First-principles data

Crystal	Symmetry	System	Method	Remark	Result	experiment
alpha-NiS	-	-	r2SCAN+D3	D3 may have made this false	formation enthalpy -0.5 eV/atom	formation enthalpy -0.481 eV/atom (NiAs type, 298 K)
Sm2Ti2O5S2	I4/mmm	-	optB86b-vdW	4f levels left out	calculated minimum direct band gap 0.80 eV	band gap 2.0 eV (approximate value)
IrSi3	P63mc	-	r²SCAN	-	E_coh 5.19 eV/atom	-
spinel ZnSc2S4	-	geometry: r2SCAN	r2SCANh	-	calculated E_g 1.6 eV	optical gap 2.1 eV (spinel, optical absorption)
Ca2CuO3	Immm	-	optB86b-vdW	-	bulk modulus B_0 120 GPa	-
C15 YIr2	Fd-3m	-	HSE	-	formation enthalpy -0.9 eV/atom	formation enthalpy -178.2 kJ/mol (powder, direct synthesis calorimetry at 1473 K)
Nb	Im-3m	-	SCAN	-	atomic volume 18 Å³ per atom	volume 18.07 Å³/atom (diffraction)
LaNi12B6	Cmc21	-	r2SCAN+rVV10	-	formation enthalpy -0.4 eV/atom	-
calomel (HgCl)	-	-	r2SCAN+D3	the highest polar mode's	TO phonon frequency at Γ 227 cm-1	-
PbHfO3	Pbam	-	DFT-LDA	-	unit cell dimension a 5.775 Å; unit cell dimension b 11.605 Å; c 8.070 Å	a = 5.84, b = 11.706, c = 8.175 Å (diffraction, on the paper's own axes)
1T-SnSe2	-	-	rVV10	-	formation enthalpy -0.3 eV/atom	formation enthalpy -120 kJ/mol, or -0.43 eV/atom (298 K, thermochemical tables)
hexagonal VB2	-	-	GGA-PBEsol	-	atomic volume 8 Å³ per atom	volume 7.82 Å³/atom (diffraction)
Heusler Ru2MnGa	-	-	HSE06+D3	in its own antiferromagnetic order	magnetic moment 0.0 μB per atom	-
rock-salt SmS	Fm-3m	4f electrons in the valence	revPBE	-	longitudinal velocity of sound 4.08 km/s; transverse sound velocity 2.52 km/s; θ_D 278 K	longitudinal speed of sound 4171 m/s (NaCl type, polycrystal), transverse speed of sound 2533 m/s (NaCl type, polycrystal), Debye temperature 268 K (NaCl structure, from elastic constants, from measured elastic constants)
scheelite SrWO4	I41/a	-	r2SCAN+D3	-	static dielectric constant κ 9	static permittivity 8.6 (powder, microwave permittivity measurement)
ferberite (FeWO4)	P2/c	-	LAK	-	atomic volume 11 Å³ per atom	volume 11.31 Å³/atom (diffraction)
rock-salt TaC	Fm-3m	-	OFR2	-	formation enthalpy -0.7 eV/atom	formation enthalpy -143.1 kJ/mol (cubic, 298 K)
TmPt2	Fd-3m	-	HSE	-	formation enthalpy -1.2 eV/atom	-
CuSO4·5H2O	P-1	-	vdW-DF-cx	-	atomic volume 9 Å³ per atom	volume 8.55 Å³/atom (295 K, diffraction)
ErFeO3 orthoferrite	-	-	r2SCAN+D3	-	formation enthalpy -2.9 eV/atom	formation enthalpy -1400 kJ/mol, or -2.903 eV/atom (298.15 K, solid-state electrochemical cells and DSC)
tetragonal PtS	-	-	optB88-vdW	-	unit cell dimension a 3.519 Å; c 6.172 Å	a = 3.47, c = 6.11 Å (X-ray powder diffraction)
T′-Nd2CuO4	I4/mmm	-	rev-vdW-DF2	4f moments left out	local spin moment on Cu 0.05 μ_B	ordered moment 0.46 μB (for Cu, neutron scattering)
GdNi	Cmcm	-	r²SCAN	-	unit cell dimension a 3.773 Å; unit cell dimension b 10.360 Å; c 4.166 Å	a = 3.764, b = 10.329, c = 4.242 Å (diffraction, on the paper's own axes)
tetragonal zircon BiVO4	I41/amd	-	rev-vdW-DF2	-	unit cell dimension a 7.336 Å; c 6.465 Å	a = 7.305, c = 6.463 Å (300 K, synchrotron powder XRD)
rhombohedral Sb	R-3m	-	MS2	-	single-crystal elastic constant C33 61.7 GPa; single-crystal elastic constant C44 48.3 GPa; single-crystal elastic constant C66 40.9 GPa	C33 44.8 GPa (trigonal, single crystal, 298 K), C44 39.5 GPa (295 K, quoted from Pace et al.), C66 34.2 GPa (single crystal, ultrasonic pulse echo)
Sr2Si5N8	Pmn21	-	PBE+D3	-	unit cell dimension a 5.708 Å; unit cell dimension b 6.816 Å; c 9.348 Å	-
KAl3(SO4)2(OH)6	R-3m	-	r2SCAN+D3	-	polycrystalline shear modulus G 56.7 GPa; isotropic modulus of elasticity E 134 GPa; isotropic Poisson's ratio 0.183; single-crystal elastic constant C11 202 GPa; single-crystal elastic constant C12 52.9 GPa; single-crystal elastic constant C13 30.0 GPa	-
SmPd2Al3	P6/mmm	-	r2SCAN+D3	-	atomic volume 18 Å³ per atom	volume 17.76 Å³/atom (diffraction)
spinel ZnFe2O4	-	-	r2SCAN+D3	without LO-TO splitting	ω_max(Γ) 657 cm-1	highest zone-centre phonon 647 cm⁻¹ (spinel, 300 K, Raman spectroscopy)
Nb3Ir	Pm-3n	-	MS2	-	magnetic moment 0.0 μB per atom	-
Cs2HgCl4	Pnma	-	HSE	-	calculated minimum direct band gap 4.43 eV	-
DyFeO3	Pnma	-	revPBE	-	unit cell dimension a 5.684 Å; unit cell dimension b 7.714 Å; c 5.322 Å	a = 5.304, b = 5.598, c = 7.624 Å (orthorhombic perovskite, powder, 300 K, Pbnm setting, x-ray diffraction, on the paper's own axes)